Calculated properties

Formula	Symmetry	System	Theory	Remark	Result	measured
tetragonal In3PSb2	I4/mmm, No. 139	-	r2SCAN	-	electronic density of states near the Fermi level (within about 0.2 eV) 0.551 states/eV per atom	-
PbSb2O6-type strontium metaantimonate	P-31m, No. 162	(0001) plane strained biaxially by +1.5%	PBE	without LO-TO splitting	highest-frequency Γ mode without LO–TO splitting 619 cm^-1	-
tetragonal Cd4AuRh	I422, No. 97	-	r2SCAN	doubtful: the k-mesh, or the interpolation on it, may be too coarse	electronic density of states near the Fermi level (within about 0.2 eV) 0.207 states/eV per atom	-
orthorhombic SnSi2Ge3	Imm2, No. 44	uniaxial [010] strain of -3%, laterally clamped	GFN1-xTB (tight binding)	without LO-TO splitting	highest-frequency Γ mode without LO–TO splitting 377 cm^-1	-
tetragonal AgI	P4/nmm	+3% biaxial strain in the (001) plane	r²SCAN+D3(BJ)	-	energy difference ΔE with respect to the unstrained lattice 3.167 meV per atom; average in-plane stress (σ_xx + σ_yy)/2 (tensile > 0) 0.502 GPa	-
rhombohedral Si3C	R3m, No. 160	-	GFN1-xTB (tight binding)	doubtful: it relaxed to a cell whose proportions differ from the given one's by over 8%	volume 16 Å³/atom	-
BaPbZr2O6	Amm2	at 9 GPa	SCAN	-	calculated E_g 4.1 eV	-
AlB2-type tantalum diboride	P6/mmm, No. 191	under 6 GPa pressure	PBEsol	-	volume 9 Å³/atom	TaB2 (P6/mmm) at ambient pressure: volume 8.81 Å³/atom (diffraction)
trigonal Ga5BAs6	P3m1, No. 156	(10-10) plane strained biaxially by +1.5%	PBEsol	-	cell parameter along the c axis 19.59 Å; mass density 5.111 g/cc; mean NN distance 2.368 Å; shortest bond length from B to its first coordination sphere 2.080 Å; first-shell B bond distance (max.) 2.080 Å; out-of-plane strain ε_⊥ for the (10-10) orientation -0.999 %	-
monoclinic Ti2Hf	C2/m, No. 12	+2.4% [001] uniaxial strain	PBE	-	first-shell Hf bond distance (max.) 3.139 Å; mean ε_trans -0.752 %	-
B2 AuMn	Pm-3m, No. 221	(111) plane strained biaxially by -1.5%	r2SCAN	-	electronic density of states near the Fermi level (within about 0.4 eV) 0.431 states/eV per atom; largest local spin magnetic moment μ_spin 4.159 Bohr magnetons	unstrained AuMn (CsCl type, tetragonally distorted at room temperature, P4/mmm): ordered moment 4.6 μB (for Mn, extrapolated to 0 K)
SnGeSi10	Cm	+2.4% biaxial strain in the (001) plane, other dimensions held	PBEsol	-	energy difference ΔE with respect to the unstrained lattice 15.36 meV per atom; average in-plane stress (σ_xx + σ_yy)/2 (tensile > 0) 4.597 GPa	-
trigonal Al3P2As	P3m1, No. 156	-1.5% [0001] uniaxial strain	LDA	without LO-TO splitting	highest-frequency Γ mode without LO–TO splitting 449 cm^-1	-
monoclinic Te2GeO6	P21/c, No. 14	+3% [001] uniaxial strain	PBEsol	-	calculated E_g^dir 3.770 eV	-
orthorhombic GeScInTe4	Cccm, No. 66	-	PBE	-	volume 30 Å³/atom	-
hexagonal Ru3Pd3GeSi2	P-6, No. 174	in the unit cell of Pd3Ni3GeSi2	PBE	-	electronic density of states near the Fermi level (within about 0.2 eV) 0.875 states/eV per atom	-
Sn4GeC3	P-43m	-	PBE	-	empirical-model Hv 8.202 GPa; v_L (polycrystal) 5.102 km/s; transverse wave speed c_T in a polycrystalline solid 2.951 km/s; Debye characteristic temperature from elastic data 362.8 K	-
In2AlN3	Immm	-	GW (G0W0 from PBE)	-	calculated E_g 1.7 eV	-
MgCl2	P42/mnm	-2% biaxial strain in the (001) plane	PBE	-	out-of-plane strain ε_⊥ for the (001) orientation 1.655 %	-
cubic calcium titanate (CaTiO3)	Pm-3m, No. 221	in the unit cell of CaSnO3	GW (G0W0 from LDA)	-	calculated E_g 3.0 eV	unstrained CaTiO3 (orthorhombic perovskite, Pnma): band gap 3.5 eV
SnCuO2	P4mm	-	MACE-MPA-0 (machine-learned potential)	doubtful: it includes the strain energy of another functional's geometry	enthalpy of formation -0.9 eV/atom	-
MgZnO2	P4/mmm	+3% uniaxial strain along [110], other dimensions held	PET-OMat-S (machine-learned potential)	-	energy difference ΔE with respect to the unstrained lattice 5.679 meV per atom; uniaxial stress (+ tensile, − compressive) 5.784 GPa	-
NaCl-type lithium bromide	-	under 1.5 GPa pressure	PBEsol	-	CBM effective mass 0.34 m_e	-
W2TeO9	Cmmm	-	PET-MAD-S 1.6 (machine-learned potential)	-	B_0 167 GPa	-
orthorhombic BiNaTe2	Fdd2, No. 43	-	HSE06	-	calculated E_g 1.3 eV	-
monoclinic HfSn2GeN4	Cm, No. 8	-	r2SCAN	-	calculated E_g 1.5 eV	-
orthorhombic lithium iron nitride (Li3FeN2)	Ibam, No. 72	under 12 GPa pressure	LDA (VWN)	-	magnetic moment 0.0 Bohr magnetons per atom	-
tetragonal yttrium niobate (YNbO4)	P-4m2, No. 115	under 3 GPa pressure	HSE06@PBE	-	calculated E_g 3.9 eV	YNbO4 (C2/c) at ambient pressure: band gap 4.1 eV (powder, absorption edge and luminescence excitation)
SnGeSeTe	Pmc21	-	r²SCAN+rVV10	-	enthalpy of formation -0.2 eV/atom	-
Nb2CN	I4/mmm	-	PET-OMAD-S (machine-learned potential)	-	ΔE vs. P4/nmm order -5.637 meV per atom	-
PbFCl-type BaFI	-	-1.5% [110] uniaxial strain	PBE	-	static dielectric constant ε_0 10	unstrained BaFI (P4/nmm): static permittivity 8.8
tin monoxide (SnO)	-	free-standing 2D crystal, uniaxial Δa/a_0 = +4%, with a the shortest lattice vector	PBEsol	-	IP 5.4 eV	-